Simulation summary

| Crystal | Symmetry | System | observed | Theory | Remark | V/N [A^3/atom] |
|---|---|---|---|---|---|---|
| cubic TaWNbRu | F-43m | - | - | PET-OMAD-S (machine-learned potential) | - | 15.9 |
| tetragonal WMo2Cr | P4mm | - | - | MACE-MPA-0 (machine-learned potential) | - | 14.8 |
| tetragonal SrAuZn2Ga | I4mm | - | - | r²SCAN | - | 20.7 |
| Tl2MoO2S2 | C2/c | - | - | PBEsol | - | 23.3 |
| Ir4SO3Cl4 | P3m1 | - | - | HSE06+D3 | - | 16.4 |
| tellurobismuthite (bismuth telluride) | - | -2.4% uniaxial deformation along [1-100] | unstrained Bi2Te3 (R-3m): volume 33.95 Å³/atom (diffraction) | GFN1-xTB (tight binding) | - | 30.1 |
| tetragonal TiTaCu | P4/nmm | - | - | HSE06 | - | 15.6 |
| tetragonal ordered In0.4Al0.6P | I-4m2 | at a pressure of 1 GPa | - | LDA | - | 21.6 |
| orthorhombic CdZn2Se3 | Imm2 | at a pressure of 4 GPa | - | r²SCAN | - | 23.2 |
| monoclinic Rb2PbCd2Te4 | C2/m | - | - | r2SCAN+rVV10 | - | 36.3 |
| rhombohedral BaPdCuGa | R3m | (0001) plane strained biaxially by -3% | - | TM | - | 21.9 |
| marcasite-type ruthenium diantimonide | - | - | volume 21.05 Å³/atom (diffraction) | r2SCAN+rVV10 | - | 21.3 |
| orthorhombic Ni5AuPd2 | Cmmm | - | - | HISS | - | 13.7 |
| rhombohedral ordered HgSe0.8Te0.2 | R3m | - | - | PBEsol | - | 29.9 |
| cubic Mn2CoGa | F-43m | (111) plane strained biaxially by +2.4% | - | HSE06 | doubtful | 15.5 |
| T′-lanthanum cuprate | - | - | La2CuO4 (Cmce): volume 13.58 Å³/atom (diffraction) | HSE06 | - | 14.3 |